SCAN run on Cr3Si-type Nb3Sb finished: atomic volume = 18.5 Å^3/atom; vs experiment: volume = 18.24 Å³/atom (diffraction)
LDA run on Al2 As2 B1 P1 (P3m1), ε_biax = +1% in the (0001) plane finished: atomic volume = 19.0 Å^3/atom
HISS+SOC run on O2 Sc3 Se1 (Immm) finished: atomic volume = 14.0 Å^3/atom
rVV10 run on MoO2Cl2 (Cc) finished: atomic volume = 21.0 Å^3/atom